formula; space group; case; method; remark; result; expt.
Co1 Ga1 La2; R3m; -; AM05; doubtful: the average over energy may be far from the value at the Fermi level itself, and can even change the other way; electronic density of states near the Fermi level (within about 0.2 eV) 0.927 states/eV per atom; -
S1 Te5 Zn6; Cm; -; PET-OMat-S+D3(BJ) (machine-learned potential); -; "G_H 15.73 GPa; VRH Young's modulus 39.37 GPa; highest zone-center phonon frequency of the computed cell 271.2 1/cm; enthalpy of mixing ΔH_mix from the R-3m end members ZnTe and ZnS 12.37 meV atom⁻¹; Poisson's ratio (Hill) 0.252"; -
O1 Pt4 S2 Se1 Te4; Cm; -; rVV10; -; formation energy -0.3 eV atom⁻¹; -
MgCdS2; P3m1; -1% uniaxial strain along [1-100]; BEEF-vdW; -; cell volume per atom 25 A^3/atom; -
Cd4MgS4Se; R3m; +0.8% biaxial strain in the (11-20) plane; PET-OMAD-S (machine-learned potential); -; "strain energy 0.865 meV atom⁻¹; mean in-plane stress σ_∥ (positive = tensile) 0.680 GPa"; -
lithium indium oxide; P3m1; on the lattice of LiTlO2; HSE06; -; theoretical E_g^dir 3.582 eV; -
ordered Hg₀.₂₅Zn₀.₇₅Te; Amm2; -; LDA+SOC; without LO-TO splitting; highest optical phonon frequency at Γ 187 1/cm; -
AgAl5; P-62m; -; PBEsol+D3(BJ); -; cell volume per atom 16 A^3/atom; -
Ge2 Ir1 Pt1; Pmc2₁; -; PBEsol; -; "lowest zone-center optical phonon frequency (negative if imaginary) 70.17 1/cm; electron-phonon coupling constant λ 0.227; electron mean free path at 300 K 12.90 nm"; -
Hf1 N1 Ta1; Cmmm; -; r2SCAN+SOC; -; cell volume per atom 14 A^3/atom; -
B2 cobalt monosilicide; -; -; PBEsol; -; magnetic moment per atom 0.3 μ_B/atom; -
Sc4As3S; Cmmm; -1% biaxial strain in the (001) plane; r2SCAN; -; "electronic density of states near the Fermi level (within about 0.2 eV) 0.229 states/eV per atom; strain energy 2.539 meV atom⁻¹; mean in-plane stress σ_∥ (positive = tensile) -2.087 GPa"; -
O9 Sn1 Sr3 Ti2; P-3m1; -3.6% uniaxial strain along [11-20]; r2SCAN+rVV10; -; "strain energy 14.75 meV atom⁻¹; axial stress under uniaxial loading (tensile positive) -10.75 GPa"; -
AuZn; P213; -; PET-MAD-S 1.6 (machine-learned potential); -; cell volume per atom 16 A^3/atom; AuZn (Pm-3m): volume 15.58 Å³/atom (diffraction)
I3 Mg3 P1; Pm; -; HSE03; -; theoretical band gap E_g 3.0 eV; -
hcp cadmium; -; -; rSCAN; -; cell volume per atom 22 A^3/atom; volume 21.59 Å³/atom (diffraction)
Ag2 S1 Se3 Si1 Zn1; Cm; -1.6% biaxial strain in the (100) plane; HSE06; -; theoretical band gap E_g 1.6 eV; -
Ag1 Ga1 P2 S1 Se5; P1; -; SevenNet-0+D3(BJ) (machine-learned potential); -; cell volume per atom 22 A^3/atom; -
Co4 Ni1 Ta1; F-43m; -; r2SCAN+rVV10; -; "electronic density of states near the Fermi level (within about 0.4 eV) 1.074 states/eV per atom; spin polarisation near the Fermi level -59.48 %; maximum site-projected spin moment 1.730 μB"; -
TiCu2Al; Fm-3m; +3% uniaxial strain along [110]; LDA; -; "electronic density of states near the Fermi level (within about 0.2 eV) 0.415 states/eV per atom; ⟨v_F⟩ 4.971 10⁵ m/s; strain energy 6.393 meV atom⁻¹; axial stress under uniaxial loading (tensile positive) 5.433 GPa"; -
SrPtGa2Si; I4mm; on the lattice of SrPtAl2Si; PBEsol; -; "ρ_ab (phonon-limited, 300 K) 17.38 μΩ-cm; e-ph resistivity at 300 K (I ∥ c) 19.00 μΩ-cm; electron-phonon coupling constant λ 0.452; electron mean free path at 300 K 7.802 nm"; -
Cu1 Mo1 Ni1; I4mm; -; PBEsol; -; formation energy 0.1 eV atom⁻¹; -
Mo3TiC4; Cmmm; -; LDA (VWN); -; electronic density of states near the Fermi level (within about 0.2 eV) 0.500 states/eV per atom; -
Na1 Sc1 Te2; R3m; on the lattice of ScAgTe2; B1WC; -; theoretical band gap E_g 1.9 eV; unstrained Na1 Sc1 Te2 (R-3m): band gap 1.2 eV (powder, optical absorption)